First-principles data

When Nb3TeIBr3Cl3 (P-3m1) is calculated with r2SCAN+rVV10, the volumetric mass density is 4.97 g/cm³, the E_hull (compound itself excluded from the hull) is -6 meV atom⁻¹ and the cohesive energy is 4.20 eV atom⁻¹.
When GeS (P21/m) is calculated with HSE06 hybrid DFT, the computed band gap is 0.64 eV. In the lab, GeS (Pnma) shows a band gap of 1.59 eV (single crystal, room-temperature absorption).
We ran r2SCAN meta-GGA on FeSi-type PtGa and found that its ΔH_f is -0.67 eV atom⁻¹. In the lab, it shows a formation enthalpy of -0.594 eV per atom (give or take 0.024, by direct synthesis calorimetry).
When Na2GeS3 (P2_1/c) is calculated with evGW0 from r2SCAN, the lowest direct quasiparticle bandgap at the evGW₀ level is 4.72 eV.
When AgGaAl2 (R-3m) is calculated with r2SCAN+rVV10, the mean atomic volume is 16.4 Å³ per atom.
When Pd5Zn2In2 intermetallic (P4/mmm) (spin-orbit: if heavy) is calculated with phonons alone in r2SCAN, at 300 K, the r2SCAN electron-phonon resistivity at 300 K, SOC-corrected where applicable is 10.48 micro-ohm cm and the electron mean free path λ at 300 K (r2SCAN, with any SOC correction) is 14.3 nm.
We ran Boltzmann equation in the hybrid HSE06, with P's mass set to 10.8 on B6P (boron subphosphide) (R-3m) (temperature: 300, grain: 20, mass of: P, mass: 10.8) and found that its average κ_L at 300 K (HSE06 BTE, one element's mass modified) is 221.66 W/m-K, its κ_L along the highest-κ_L direction with one element's mass modified (BTE, HSE06, 300 K) is 222.72 W/m-K, its phonon thermal conductivity κ_ph in the lowest-κ direction at 300 K, from the Boltzmann equation with the HSE06 hybrid functional and a modified mass for one element is 219.56 W/m-K, its κ_L,max/κ_L,min at 300 K (HSE06 phonon BTE, mass of one element altered) is 1.01, its mean lattice thermal conductivity κ_l at 300 K from HSE06 Boltzmann transport, with all elements monoisotopic and one assigned a different mass is 271.04 W/m-K and its average phonon linewidth-to-frequency ratio at 300 K from the HSE06 Boltzmann transport equation with the mass of one element altered is 0.11 %.
When barium platinum hafnium oxide (Ba8PtHf7O24) (P-3m1) is calculated with r2SCAN+rVV10, the net magnetization is 0.00 μ_B/atom.
We ran r2SCAN+U on Cr5O12 (Pbcn) and found that its max. atomic moment is 2.33 μ_B, its μ_0M is 0.00 T and its energy change from FM to the most stable non-FM ordering is -12.4 meV per magnetic atom.
We ran HSE06 hybrid DFT on Be2SnGeP4 (I-4) and found that its computed band gap is 1.62 eV.
We ran first-order quasi-harmonic phonons in HSE06 (with r2SCAN's k-mesh correction) on Mg4Si6O6N6Te (P-43m) and found that its HSE06 volume at 300 K including vibrational effects is 13.83 Å³ per atom and its absolute ratio of negative- to positive-Grüneisen mode contributions to thermal expansion at 300 K (HSE06) is 10 %.
We ran r2SCAN0 on calcium hafnium oxide (Ca2Hf3O8) (C2/m) and found that its high-frequency dielectric constant ε_∞ is 3.29, its lowest zone-centre optical mode frequency is 93 cm^-1 and its highest zone-centre vibrational frequency including the LO shift is 696 cm^-1.
We ran r2SCAN+U on Ti2B3O8 (C2) and found that its B_0 is 234 GPa.
We ran the Bethe-Salpeter equation (on r2SCAN's bands) on BaTeF6 (P21/c) and found that its E_b^BSE (lowest singlet exciton) is 1.800 eV, its singlet–triplet energy gap ΔE_ST is 1047.9 meV, its f_osc (first bright exciton, optimal polarization) is 6.7 per nm³, its total oscillator strength of the lowest bright exciton is 2.24 per nm³, its splitting between the lowest singlet and the first non-dark singlet is 0.000 meV and its E(first bright exciton) − E(S_1) is 0.000 meV.
When bismuth titanium oxide (Bi2Ti3O9) (P2_1) is calculated with r2SCANh, the mean atomic volume is 12.2 Å³ per atom.
We ran r2SCAN+rVV10 on the (01-12) face of ZnCN2 (zinc carbodiimide) (R-3m) and found that its valence band maximum below the vacuum level is 5.25 eV.